When ScKO$_2$ (R$\bar{3}$m) is calculated with HSE06, the computed bandgap is 5.4 eV. We ran r2SCAN+D4 on IrTe6I3 (R-3c) and found that its energy required to release solid I is 0.33 eV/atom. We ran r²SCAN on CrRh (P4/mmm) and found that its formation energy from the elements is -0.1 eV/atom. When Be11CAs6 (R3) is calculated with r2SCAN+rVV10, the ρ$_{calc}$ is 3.94 g/cm3 and the energy of cohesion is 3.94 eV/atom. We ran r2SCAN+rVV10 on MnBr$_2$ (P$\bar{3}$m1) and found that its formation energy from the elements is -1.2 eV/atom. In experiments on MnBr2 (trigonal, P-3m1), the formation enthalpy is -379 kJ/mol, or -1.31 eV/atom (298 K). When Tl2Mg(CO3)2 (R-3m) is calculated with r2SCAN+rVV10, the ρ$_{calc}$ is 6.20 g/cm3, the energy above the convex hull of competing phases is 9 meV atom⁻¹ and the energy of cohesion is 5.24 eV/atom. We ran HSE06 on MgSrC$_4$ (P4$_2$/nnm) and found that its computed bandgap is 4.4 eV. When ZnAgTi$_2$ (I4/mmm) is calculated with r²SCAN, the ρ$_{calc}$ is 6.86 g/cm3, the energy above the convex hull of competing phases is 79 meV atom⁻¹, the energy of cohesion is 3.51 eV/atom and the electronic density of states at the Fermi level N(E$_F$) is 0.65 per eV per atom. When Rh2MnPb (Fm-3m) is calculated with PBE, the average volume per atom is 16 Å³/atom. In the lab, it shows a volume of 15.87 Å³/atom (diffraction). When BeCu$_2$Mg$_2$Si (Cmcm) is calculated with r²SCAN, the average volume per atom is 13 Å³/atom. When Ca$_2$NCl (R$\bar{3}$m) is calculated with r²SCAN, the ρ$_{calc}$ is 2.84 g/cm3, the energy above the convex hull of competing phases is -135 meV atom⁻¹ and the energy of cohesion is 4.39 eV/atom. When Au$_3$LaBr$_6$ (R$\bar{3}$) is calculated with PBE, the average volume per atom is 38 Å³/atom. When Li$_{14}$Si$_3$O$_{13}$ (C2) is calculated with a learned potential, on a structure that the potential relaxed and DFT didn't, the MLIP-relaxed volume (no DFT relaxation) is 9.09 Å³/atom, the formation energy from a machine-learning potential on its own relaxed structure without DFT relaxation is -2.577 eV/atom and the MLIP energy above competing phases (MLIP-relaxed structure, no DFT relaxation) is 46 meV atom⁻¹. We ran HSE06 on PbCdK$_2$ (Cmcm) and found that its computed direct band gap is 0.43 eV. When AuRbO$_2$ (Cmcm) is calculated with HSE06, the computed bandgap is 3.3 eV. We ran PBE0 on FeMn$_2$AsO$_6$ (R3) and found that its largest atomic magnetic moment is 4.16 μB, its net magnetization is 0.55 T and its ferromagnetic stabilization energy relative to the lowest competing magnetic order is -89 meV per magnetic atom.